Calculated properties

| Crystal | Symmetry | System | Theory | Result | measured |
|---|---|---|---|---|---|
| Au2PtZn | Cmm2 | - | DFT (r2SCAN) | a 4.066 Å; cell parameter along the b axis 4.069 Å; c 7.695 Å; D_calc 17.07 g/cc; ⟨dNN⟩ 2.711 Å; average distance d_avg from Zn to the 12 nearest atoms 2.747 Å | - |
| GaI5Na4 | C2/m | - | DFT (r2SCAN) | a 15.26 Å; cell parameter along the b axis 4.590 Å; c 11.27 Å; D_calc 3.851 g/cc; ⟨dNN⟩ 3.238 Å; β (conventional cell) 119.5 ° | - |
| LuScAu2O6 | P2/m | +1.5% biaxial strain in the (100) plane | DFT (r2SCAN) | a 6.409 Å; cell parameter along the b axis 3.276 Å; c 6.701 Å; D_calc 8.584 g/cc; ⟨dNN⟩ 2.036 Å; minimum first-shell distance around O 1.969 Å | - |
| CaAu5 | P6/mmm | - | DFT (r2SCAN) | a 5.526 Å; c 4.681 Å; D_calc 13.75 g/cc; ⟨dNN⟩ 2.857 Å | - |
| HgMg2Se8Zn5 | P3m1 | uniaxial [11-20] strain of +1.5% | hybrid DFT (HSE06) | a 4.107 Å; c 26.94 Å; D_calc 5.046 g/cc; ⟨dNN⟩ 2.500 Å; minimum first-shell distance around Hg 2.628 Å; maximum distance from Hg to its first-shell neighbors 2.639 Å | - |
| Na2H2ClF3 | Pm | - | hybrid DFT (HSE06) | a 4.924 Å; cell parameter along the b axis 3.647 Å; c 6.690 Å; D_calc 1.941 g/cc; ⟨dNN⟩ 1.462 Å; β (conventional cell) 90.25 ° | - |
| AtH2Na3 | I4/mmm | +2% isotropic strain within the (001) plane | DFT (r2SCAN) | a 4.675 Å; c 11.98 Å; D_calc 3.564 g/cc; ⟨dNN⟩ 2.512 Å; minimum first-shell distance around At 3.306 Å; maximum distance from At to its first-shell neighbors 3.306 Å | - |
| La2MgO6Sn | R-3 | uniaxial [0001] strain of +1.6% | DFT (r2SCAN) | a 5.689 Å; c 13.93 Å; D_calc 6.593 g/cc; ⟨dNN⟩ 2.122 Å; minimum first-shell distance around La 2.379 Å; maximum distance from La to its first-shell neighbors 2.379 Å | - |
| Ni2Ga2Al | P-3m1 | - | DFT (r2SCAN) | a 4.014 Å; c 4.837 Å; D_calc 6.982 g/cc; ⟨dNN⟩ 2.414 Å; minimum first-shell distance around Ga 2.413 Å; maximum distance from Ga to its first-shell neighbors 2.890 Å | - |
| Ba2H2S | P-3m1 | - | DFT (r2SCAN) | a 4.514 Å; c 7.348 Å; D_calc 3.954 g/cc; ⟨dNN⟩ 2.814 Å; minimum first-shell distance around Ba 2.719 Å; maximum distance from Ba to its first-shell neighbors 2.770 Å | - |
| HgS6Te2Zn7 | P3m1 | +3% isotropic strain within the (0001) plane | DFT (r2SCAN) | a 4.101 Å; c 25.74 Å; D_calc 4.898 g/cc; ⟨dNN⟩ 2.398 Å; minimum first-shell distance around Te 2.581 Å; maximum distance from Te to its first-shell neighbors 2.646 Å | - |
| InNi2 | Fd-3m | - | DFT (r2SCAN) | a 6.879 Å; D_calc 9.476 g/cc; ⟨dNN⟩ 2.572 Å | - |
| CaGaGeRh2 | I4mm | - | DFT (r2SCAN) | a 4.190 Å; c 10.24 Å; D_calc 7.172 g/cc; ⟨dNN⟩ 2.591 Å | - |
| antifluorite magnesium silicide | - | external pressure of 6 GPa | DFT (r2SCAN) | a 6.150 Å; D_calc 2.190 g/cc; ⟨dNN⟩ 2.663 Å; minimum first-shell distance around Si 2.663 Å; maximum distance from Si to its first-shell neighbors 2.663 Å; relative volume variation -8.214 % | Mg2Si (cubic, Fm-3m) at ambient pressure: density = 1.94 g/cm³ (298 K); Mg2Si (fluorite, Fm-3m) at ambient pressure: a = 6.39 Å (X-ray powder diffraction) |
| θ-manganese mononitride | I4/mmm | - | DFT (r2SCAN) | a 2.976 Å; c 4.145 Å; D_calc 6.236 g/cc; ⟨dNN⟩ 2.073 Å; minimum first-shell distance around Mn 2.073 Å; maximum distance from Mn to its first-shell neighbors 2.105 Å | a = 2.994, c = 4.175 Å (synchrotron powder X-ray diffraction) |
| ε-indium monoselenide | P-6m2 | uniaxial [11-20] strain of +1% | r²SCAN+D3(BJ) | a 4.024 Å; c 16.83 Å; D_calc 5.420 g/cc; ⟨dNN⟩ 2.643 Å; minimum first-shell distance around In 2.643 Å; maximum distance from In to its first-shell neighbors 2.787 Å | unstrained InSe (P-6m2): a = 4.005, c = 16.64 Å (X-ray diffraction); unstrained InSe (rhombohedral, R3m): density = 5.53 g/cm³ |
| BaN3V | Cmcm | external pressure of 4 GPa | DFT (r2SCAN) | a 4.198 Å; cell parameter along the b axis 12.55 Å; c 5.700 Å; D_calc 5.093 g/cc; ⟨dNN⟩ 1.810 Å; minimum first-shell distance around Ba 2.802 Å | - |
| In4SSe5 | Cm | uniaxial [010] strain of +2.4% | r²SCAN+D3(BJ) | a 18.80 Å; cell parameter along the b axis 4.003 Å; c 6.873 Å; D_calc 5.720 g/cc; ⟨dNN⟩ 2.603 Å; minimum first-shell distance around Se 2.616 Å | - |
| InB4P2Sb3 | R3m | at 4 GPa | DFT (r2SCAN) | a 3.644 Å; c 45.62 Å; D_calc 5.557 g/cc; ⟨dNN⟩ 2.128 Å; mean distance between the boron site and the 4 closest atoms 2.192 Å | - |
| LuSe4Ta | P2/c | uniaxial [010] strain of -2% | hybrid DFT (HSE06) | a 6.511 Å; cell parameter along the b axis 6.803 Å; c 6.781 Å; D_calc 7.649 g/cc; ⟨dNN⟩ 2.563 Å; minimum first-shell distance around Lu 2.852 Å | - |
| Sn2Ge2SSe3 | Pm | +2% biaxial strain in the (001) plane | r²SCAN+rVV10 | a 4.628 Å; cell parameter along the b axis 3.995 Å; c 11.03 Å; D_calc 5.305 g/cc; ⟨dNN⟩ 2.607 Å; minimum first-shell distance around Sn 2.619 Å | - |
| AlInSb2 | P-4m2 | +0.8% isotropic strain within the (001) plane | hybrid DFT (HSE06) | a 4.529 Å; c 12.61 Å; D_calc 4.948 g/cc; ⟨dNN⟩ 2.743 Å; minimum first-shell distance around Al 2.699 Å; maximum distance from Al to its first-shell neighbors 2.709 Å | - |
| Mg2SeTe | P4/mmm | - | hybrid DFT (HSE06) | a 4.043 Å; c 5.695 Å; D_calc 4.551 g/cc; ⟨dNN⟩ 2.848 Å; minimum first-shell distance around Te 2.848 Å; maximum distance from Te to its first-shell neighbors 2.859 Å | - |
| Cu2GeMgTe4 | I-42m | +3% isotropic strain within the (001) plane | DFT (r2SCAN) | a 6.353 Å; c 11.52 Å; D_calc 5.245 g/cc; ⟨dNN⟩ 2.635 Å; minimum first-shell distance around Te 2.598 Å; maximum distance from Te to its first-shell neighbors 2.847 Å | - |